Computed values

According to r2SCAN, Pt4Pd6LiCu (I4/mmm) has a mean atomic volume of 14.4 A^3/atom.
According to r²SCAN+D4, K2O (Pnma) has a mean atomic volume of 19.6 A^3/atom. In experiments on K2O (Fm-3m), the volume is 22.22 Å³/atom (diffraction).